Computed values

Lu₁₇Al₆VO₃₆ [P1] was studied in r2SCAN, where its E_f equals -3.65 eV atom⁻¹.

Within PBE0, RbClF [I4/mmm] is found to have a calculated direct band gap of 5.60 eV and a crystal density of 3.02 g/cm^3.

Within r2SCAN, Co₂Ni [I4/mmm] is found to have a maximum atomic magnetic moment μ_max of 1.98 μ_B, a saturation magnetic polarisation J_s of 1.61 T, an abs((N_↑ − N_↓)/(N_↑ + N_↓)) at E_F of 64 % and an energetic preference for ferromagnetism over the lowest-lying alternative ordering of 64 meV per magnetic atom.

The (001) face of Sr₃La(CN₂)₂F₅ [P1] was studied in r2SCAN+rVV10, where its surface energy γ equals 0.67 J m⁻².

Mg₇WBe₈Si₁₆P₃₂ [I4̄] was studied in r2SCAN, where its E_f equals -0.38 eV atom⁻¹.

Within PBEsol, Hf₂MnIr [Fm3̄m] is found to have a magnetic moment per atom of 0.00 μB per atom.

Within r2SCAN+rVV10, Cs₂Te₃ [Immm] (elements: metals) is found to have a lowest E_f (antisite pair) of 1.88 eV.

The (102) face of In₂BiAs [I4̄2d] was studied in the study of adsorption in HSE06 (starting from r2SCAN's structures) (remark: at this coverage), where its adsorption energy E_ads of H at the HSE06 level equals 0.59 eV.

NbAlB₄ [P6/mmm] was studied in r2SCAN+rVV10, where its volume per atom equals 8.8 Å³ per atom.

Ba₄H₆O [P6₃mc] (wavelength: 589) was studied in HSE06, where its 589 nm refractive index calculated with the HSE06 hybrid functional equals 1.92 and its optical birefringence at a wavelength of 589 nm based on the HSE06 electronic structure equals 0.015.

Within r2SCAN, Ni2SiP [Pbca] is found to have a volume per atom of 12.3 Å³ per atom.

Ta₃Te₄ [P6₃/m] was studied in r2SCAN, where its E_f equals -0.34 eV atom⁻¹.

A neutral nitrogen vacancy (VN) in Ti₅N₄ [I4/m] (under nitrogen-rich conditions) was studied in r2SCAN, where its formation enthalpy equals 3.67 eV.

BaGd2NiO5 [Immm] was studied in r2SCAN, where its E_f equals -2.99 eV atom⁻¹.

MgGaAlO₄ [P4₁22] was studied in the study of doping limits (r2SCAN, against HSE06's band edges), where its p-type Fermi level limit above E_v equals 2.19 eV and its n-type Fermi-level limit below E_C equals 0.59 eV.

Zn3BeS4 [R3m] was studied in a hybrid's calculation of manganese's light (HSE06 ΔSCF on r2SCAN+U's structure, scaled to measurement), where its luminescence energy of divalent manganese equals 2.03 eV.